PBEsol predicts that Ba3CaW2O6F8 (space group P1) has an average volume per atom of 14.7 Å³/atom.
PBEsol gives In₆Au₂Pd (space group No. 71) an average volume per atom of 22.6 Å³/atom.
PBEsol+D3 predicts that La₂GeBr₂ (space group No. 12) has an average volume per atom of 31.3 Å³/atom.
r2SCAN predicts that AlAg₂La₈ (space group No. 12) has an average volume per atom of 32.0 Å³/atom.
When RuSb (Pnma) is measured, the volume is 18.15 Å³/atom (diffraction). r2SCAN predicts that RuSb (space group Pnma) has an average volume per atom of 18.5 Å³/atom.
r2SCAN gives TlAg₂AsS₄ (space group No. 23) an average volume per atom of 23.9 Å³/atom.
PBEsol predicts that InGa3AsBi3 (space group Pmm2) has an average volume per atom of 30.7 Å³/atom.
SevenNet-0 (machine-learned potential) predicts that Ti2Pt3Zn2 (space group R-3m) has an average volume per atom of 16.5 Å³/atom.
r2SCAN gives Cu₂GeS₂Se (space group No. 44) an average volume per atom of 19.3 Å³/atom.
MEAM (force field) gives TiV2 (space group I4/mmm) (remark: doubtful: it relaxed to a cell whose proportions differ from the given one's by over 8%) an average volume per atom of 15.2 Å³/atom.
mBEEF predicts that Ta4NiPt3Si4 (space group P-43m) has an average volume per atom of 16.5 Å³/atom.
PET-OMat-S (machine-learned potential) gives Al₃PtCo₂ (space group No. 10) an average volume per atom of 12.7 Å³/atom.
HSE06 predicts that Zn₃BeSe₄ (space group No. 215) has an average volume per atom of 21.5 Å³/atom.
r2SCAN gives NaAg3Te4O14 (space group C2/m) an average volume per atom of 12.7 Å³/atom.
r2SCAN+rVV10 predicts that Fe₂Nb₂Sc₂Si₃Ge (space group No. 8) has an average volume per atom of 15.3 Å³/atom.
PET-OMat-S (machine-learned potential) predicts that Pd3Ni3Ag2AuIn6 (space group R3) has an average volume per atom of 18.7 Å³/atom.